First-principles data

1. ilmenite-type TiCoO3: r²SCAN+D4 (remark: the highest polar mode's) TO phonon at Γ 674 cm⁻¹
2. hexagonal In2BP3O12 (#176): vdW-DF2 formation energy -2.2 eV per atom
3. Pb3(B3O7)(NO3) (Pnma): vdW-DF2 formation energy -1.8 eV per atom
4. orthorhombic GaLiS2 (#33), with r2SCAN cell and atomic positions: hybrid DFT (HSE06) computed band gap 4.2 eV [observed: band gap = 4.15 eV (orthorhombic Pna21, single crystal, optical absorption)]
5. rock-salt EuSe (Fm-3m): optB86b-vdW net magnetic moment 3.5 μB per atom [observed: saturation moment per atom = 3.38 μB]
6. Ca2Ge (Pnma): RPBE volume 29 Å³ per atom [observed: Ca2Ge (P63mc): volume = 31.39 Å³/atom (diffraction)]
7. rock-salt SrSe (#225): HSEsol (remark: of the electrons alone, at long wavelengths) refractive index 2.18, birefringence 0.000 [observed: refractive index = 2.22 (at 589 nm)]
8. beta-Mo2Bi2O9: RPBE electronic permittivity 4.69
9. cubic In3Gd (#221): AM05 formation energy -0.5 eV per atom
10. blythite (Mn5Si3O12): PBE0 computed band gap 3.6 eV
11. rhombohedral CrCuO2 (#166): MS2, Reuss's bound, as under hydrostatic pressure bulk modulus 156 GPa [observed: bulk modulus = 156 GPa (3-layer polytype, powder, synchrotron XRD in diamond anvil cell)]
12. delta-MoN (#186): PBE+U spin moment of Mo 1.64 μB
13. orthorhombic NiSO4 (#63): vdW-DF-cx volume 11 Å³ per atom [observed: volume = 10.68 Å³/atom (diffraction)]
14. ferroelectric NbLiO3 (#161): B3LYP elastic constant C33 234 GPa, elastic constant C44 52.7 GPa, elastic constant C66 67.6 GPa [observed: C33 = 245 GPa (single crystal, constant field), C44 = 60 GPa (single crystal), C66 = 75 GPa (single crystal, from (c11-c12)/2)]
15. rock-salt CrN: LAK spin moment of Cr 2.41 μB [observed: ordered moment = 2.4 μB (for Cr, in the orthorhombic phase below the Néel point, by neutron diffraction)]
16. monoclinic Ca2Mg5Si8O24H2 (#12): PBE+D3 electronic permittivity 2.77
17. monoclinic CdNa2Ge2S6 (#9), with r2SCAN cell and atomic positions: QSGW computed band gap 4.7 eV
18. BiMn2O5 (Pbam): LAK volume 12 Å³ per atom [observed: volume = 11.59 Å³/atom (diffraction)]
19. MnP-type IrSi (#62): BEEF-vdW formation energy -0.7 eV per atom [observed: formation enthalpy = -133.89 kJ/mol, or -0.69383 eV/atom]
20. orthorhombic Li2GeO3 (#36): DFT (r2SCAN) volume 11 Å³ per atom [observed: volume = 10.66 Å³/atom (diffraction)]
21. geversite (PtSb2): r²SCAN+D3 bulk modulus 124 GPa
22. cubic Eu3S4 (#220): PBE0 spin moment of Eu 6.37 μB
23. zircon-type YAsO4 (#141): DFT (PBE) formation energy -2.4 eV per atom
24. tetragonal HgPt (#123): revPBE formation energy 0.2 eV per atom
25. fluorite-type SrCl2: r²SCAN+rVV10 elastic constant C33 77.4 GPa, elastic constant C44 10.4 GPa, elastic constant C66 10.4 GPa [observed: C44 = 9.72 GPa (195 K, ultrasonic pulse echo)]
26. rock-salt BaS (Fm-3m): r²SCAN+D3 isotropic shear modulus 26.6 GPa, isotropic Young's modulus 66.9 GPa, isotropic Poisson's ratio 0.259, elastic constant C11 104 GPa, elastic constant C12 17.1 GPa, elastic constant C13 17.1 GPa
27. monoclinic CdBi2S4 (#12), r2SCAN+rVV10 optimized structure: evGW0 computed least direct gap 2.24 eV
28. topaz-OH (Al2SiO6H2) (#62): MS2 bulk modulus 163 GPa
29. Rb3Sb2Br9 (P-3m1): optB88-vdW lattice constant a 7.774 Å, lattice constant c 9.661 Å [observed: a = 7.939, c = 9.718 Å (diffraction)]
30. cubic Cr2Ca3Si3O12 (#230): HSE06+D3 computed least direct gap 5.47 eV
31. monoclinic CrCl3: rVV10 spin moment of Cr 2.58 μB [observed: CrCl3 (R-3): ordered moment = 2.86 μB (for Cr, at 5.5 K, by neutron diffraction, on a single crystal)]
32. zinc-blende AlAs (F-43m): revPBE+D3 lattice constant a 5.635 Å [observed: a = 5.661 Å (zincblende, 298 K)]